Simulation summary

NdAlO3 (R-3c); DFT-PBEsol; low-frequency dielectric constant: 24.5; vs observed: static permittivity = 21.9 (powder, dielectric measurement at 5 MHz)
CuSe3Br (Pmna); optB86b-vdW; E_f: -0.13 eV per atom
β-Ge3N4 (P63/m); r2SCAN0; E_f: -0.20 eV per atom; vs observed: Ge3N4 (phase not stated): formation enthalpy = -68.2 kJ/mol (298 K)
SrGeO3 (Pm-3m), geometry optimized at the r²SCAN-D4 level; DFT (r2SCAN); ion-clamped dielectric constant: 4.25
BaTm2CuO5 (Pnma); PBE0 (remark: in its own antiferromagnetic order; 4f moments left out); magnetic moment per atom: 0.00 μ_B/atom
LuNiC2 (Amm2); HSEsol; E_f: -0.42 eV per atom
orthorhombic Ag2SO4 (Fddd); DFT-PBEsol; E_f: -0.88 eV per atom; vs observed: formation enthalpy = -170.5 kcal/mol, or -1.0562 eV/atom (II, 298 K)
uraninite (UO2); optB88-vdW; m_spin(U): 1.70 μ_B; vs observed: ordered moment = 1.8 μB (for U, neutron diffraction)